Formula & Space group & System & expt. & Functional & Remark & Result \\
\hline
Al2SbBi & I-42d & (110)-oriented surface, slab thickness = 13.3 Å & - & vdW-DF2 & - & electron affinity 3.8 eV \\
WMoSSe3 & P2/m & sheet, 1 layer & - & HSE06+BSE & - & binding energy of the lowest direct exciton 0.508 eV; energy of the lowest bright exciton 1.568 eV \\
LaAu2ZnAl & - & film, in (100) orientation,, ~8 Å thick & - & WC & - & density of states within about 0.2 eV of the Fermi level 0.662 states/eV per atom \\
MgZr3N & Pmmm & As substituting for N, 1 in 6 & - & LDA & - & density of states within about 0.4 eV of the Fermi level 0.744 states/eV per atom \\
Pt4Zn3Ga & C2/m & - & - & r2SCAN & - & lattice constant a 5.686 Å; lattice constant b 5.681 Å; lattice constant c 7.618 Å \\
NbSe2Cl2 & P-1 & - & - & rev-vdW-DF2 & doubtful & hole mass (harmonic mean over directions) 2.239 m_e \\
Fr5AuBr4 & Fmmm & bromine-site sulfur (SBr) (site 2 of 2), 1-in-12 replacement & - & PBEsol & doubtful: it relaxed to a cell whose proportions differ from the given one's by over 8% & net spin moment of the cell 1 μB; largest spin moment on one atom 0.799 μB \\
Sr2Zn2As3 & C2/m & zinc-site gallium (GaZn) (site 1 of 2), 1-in-12 replacement & - & PBEsol & - & substitution energy 0.4 eV \\
AgCu2 & P-3m1 & (11-20) surface, 4.0 Å film & - & PBEsol & - & work function 4.4 eV \\
BaMgBiF & P4/nmm & fluorine-site chlorine (ClF), 1-in-8 replacement & - & HSE06 & doubtful: it includes the strain energy of another functional's geometry & substitution energy 2.4 eV \\
TiMoC & I41md & (110)-oriented surface, slab thickness = 7.5 Å & - & BEEF-vdW & - & density of states within about 0.2 eV of the Fermi level 0.686 states/eV per atom \\
Zr2NiZn3 & - & (10-10) film, about 9 Å thick (on the ordered crystal's own axes), with Ag for the outermost Zn & - & PBEsol & - & net moment 0.1 μB per atom \\
ordered Zn0.5Hg0.5Se & Cm & - & - & HSEsol & - & theoretical band gap 0.8 eV \\
Mg2Ga3AlO8 & C2/m & neutral lithium at an interstitial site (Li_i), pure-element reservoirs, 28-atom supercell & - & r2SCAN & - & defect formation energy 2.7 eV \\
BaLaMg5Si3 & Imm2 & - & - & SCAN+rVV10 & doubtful: it includes the strain energy of another functional's geometry & energy of mixing from La2Mg5Si3 and Ba2Mg5Si3 in the P4mm structure 20.97 meV/atom \\
CoMg4 & Pm-3m & - & - & mBEEF & - & volume 22 Å³ per atom \\
germanium monophosphide (GeP) & R3m & two-dimensional structure, number of layers: 2 & bulk GeP (C2/m): band gap 0.9 eV & HSE12 & - & theoretical smallest direct gap 2.791 eV \\
Hf2NiCu3Al2 & P3m1 & - & - & MACE-MPA-0 (machine-learned potential) & - & energy of formation -0.4 eV per atom \\
AgAlSe2 & P3m1 & (11-20) surface, 7.4 Å film & bulk AgAlSe2 (chalcopyrite, I-42d): band gap 2.55 eV & HSEsol & - & theoretical smallest direct gap 3.034 eV \\
ordered Ba0.5Sr0.5Al2 & F-43m & neutral aluminum vacancy (VAl), pure-element reservoirs, 24-atom supercell & - & r2SCAN & - & defect formation energy 1.1 eV \\
Sr2PtSn6 & P-3m1 & (0001)-oriented surface, slab thickness = 12.0 Å & - & r2SCAN & doubtful: the cells may differ in a second way, such as a distortion that only some of them made, so their differences needn't come from the stated change & surface energy 0.7 J/m² \\
Ca3GaN & Pm-3m & neutral nitrogen vacancy (VN), pure-element reservoirs, 35-atom supercell & - & LDA & - & defect formation energy 2.3 eV \\
gallium orthoniobate (GaNbO4) & I41md & (110)-oriented surface, slab thickness = 4.6 Å & - & PBEsol & - & electron affinity 4.6 eV \\
Fe2Pt2PdNi2 & C2/m & (100) surface, 8.1 Å film & - & r2SCAN+rVV10 & - & net moment 1.3 μB per atom \\
Co3Ga2Al2 & R-3m & (0001)-oriented surface, slab thickness = 12.8 Å & - & HISS & - & density of states within about 0.2 eV of the Fermi level 0.562 states/eV per atom \\
InGaAsSb & P-4m2 & - & - & SOGGA & - & theoretical gap between filled and empty levels 0.000 eV \\
chalcopyrite zinc germanium diarsenide & - & - & band gap 1.15 eV & HSE06 & - & theoretical widest gap near the Fermi level 0.976 eV; theoretical gap between filled and empty levels 0.976 eV \\
Sc3Se2S2 & C2/m & (001)-oriented surface, slab thickness = 6.4 Å & - & LDA & doubtful: it includes the strain energy of another functional's geometry & surface energy 0.6 J/m² \\
NbRhNi4 & F-43m & neutral Rh-on-Nb antisite, 24-atom cell & - & PBEsol & - & density of states within about 0.4 eV of the Fermi level 1.348 states/eV per atom; spin polarisation near the Fermi level -9.22 %; largest spin moment on one atom 0.289 μB \\
Hf3V2Se9Te & P3m1 & vanadium-site gallium (Ga_V) (next to 6 Se), 1-in-6 replacement & - & r2SCAN & doubtful: it includes the strain energy of another functional's geometry & substitution energy 1.3 eV \\
MnGaAl & Amm2 & Sn substituting for Al (site 1 of 2), 1 in 12 & - & PBEsol & - & density of states within about 0.4 eV of the Fermi level 0.545 states/eV per atom; spin polarisation near the Fermi level -0.77 %; net spin moment of the cell 14.46 μB; largest spin moment on one atom 1.405 μB \\
ZrTiSe3Te & Pm & - & - & r2SCAN+D3(BJ) & - & lattice constant a 6.439 Å; lattice constant b 3.713 Å; lattice constant c 12.54 Å \\